First-principles data

BiYO2F2 in P-4m2, tetragonal
functional: HSE06
computed VBM–CBM gap: 3.28 eV

GaZn3Ti2 in Pmm2, orthorhombic, at the lattice parameters of Zr2Zn3Ga
functional: HSE06
computed VBM–CBM gap: 0.00 eV

HgAu2SiS3Te in Cm, monoclinic
functional: r²SCAN
computed VBM–CBM gap: 0.42 eV

ZnCdMg2O4 in P4mm, tetragonal, -3% (001) biaxial strain
functional: B3LYP
computed VBM–CBM gap: 2.08 eV

GaAl2P2As in I-4m2
functional: PBEsol+D3(BJ)
computed VBM–CBM gap: 1.37 eV

CuPd2Zn in Fm-3m, cubic, -0.8% (110) biaxial strain
functional: WC
computed VBM–CBM gap: 0.00 eV

GaRu2Ge in Fm-3m, cubic
functional: PBEsol
computed VBM–CBM gap: 0.00 eV

digallium pentatelluride (Ga2Te5) in I4/m, tetragonal
functional: HSE06
computed VBM–CBM gap: 1.63 eV
experiment: Ga2Te5 (I4/m): smallest direct gap 1.36 eV (film, optical absorption corrected for scattering)

GaCo2Ge in Fm-3m, cubic, +1.5% (001) biaxial strain
functional: TM
computed VBM–CBM gap: 0.00 eV

Mn2LaGe2N in Cmmm, orthorhombic
functional: PBEsol
computed VBM–CBM gap: 0.00 eV

B2NP in P-4m2, tetragonal, -1.2% (110) biaxial strain
functional: HSEsol
computed VBM–CBM gap: 1.90 eV

AlSiCN in P3m1, trigonal, -2.4% (0001) biaxial strain
functional: r2SCAN50
computed VBM–CBM gap: 6.72 eV

Cd2Zn2SeTe3 in R3m
functional: HSE06
computed VBM–CBM gap: 1.37 eV

BiOsBa2O6 in R-3, rhombohedral, +0.75% [1-100] uniaxial strain
functional: HSE06
remark: not the ground state
computed VBM–CBM gap: 2.12 eV

Sn2TiHfS4Se4 in P1, triclinic
functional: vdW-DF-cx
computed VBM–CBM gap: 0.00 eV

RhMnTiGe in F-43m, cubic, (001) plane strained biaxially by +1.6%, remaining dimensions unchanged
functional: LDA
remark: doubtful: the gap is so narrow that the bands may be crossed or inverted
computed VBM–CBM gap: 0.04 eV

MgZnSe2 in P-4m2
functional: DD-PBE0
computed VBM–CBM gap: 2.98 eV

Zn3CdSeS2Te in Cm, monoclinic
functional: r2SCANh
computed VBM–CBM gap: 1.37 eV

InAlPSb in Pmm2, -1% biaxial strain in the (001) plane
functional: HSE06
computed VBM–CBM gap: 0.86 eV

Hf2SiPTe2 in P-4m2, tetragonal
functional: LDA
computed VBM–CBM gap: 0.00 eV

HgZn3Ca4As4 in P1, triclinic
functional: HSE06
computed VBM–CBM gap: 0.90 eV

ScGeIO6 in P312, trigonal, at the lattice parameters of ScPbIO6
functional: HSE06
computed VBM–CBM gap: 3.40 eV

ScInAlN3 in P3m1, +2% biaxial strain in the (0001) plane, other dimensions held
functional: PBEsol
computed VBM–CBM gap: 1.66 eV

In2TaTi3 in P-3m1, trigonal
functional: HSE06
computed VBM–CBM gap: 0.00 eV